r2SCAN predicts that NaScTi2O6 [P21/m] (treated as non-magnetic) has a density of 4.16 g/cm³ and a cohesive energy of 6.41 eV/atom.
PBE gives La2GaAlO6 [R-3] a net moment of 0.00 μB/atom.
r2SCAN gives BaInPbH [P3m1] a calculated band gap of 0.00 eV.
When Ba3(BO3)P (P63/mmc) is measured, the volume is 22.13 Å³/atom (diffraction). PBE predicts that Ba3(BO3)P [P63/mmc] has a volume of 22.7 Å³/atom.